{"formula": "beta1-Ni3Si", "xc": "r²SCAN", "bulk modulus B [GPa]": 241}
{"formula": "hcp Ni", "xc": "PBEsol", "mean atomic volume [Å3/atom]": 10.4, "measured": "Ni (Fm-3m): volume = 10.94 Å³/atom (diffraction)"}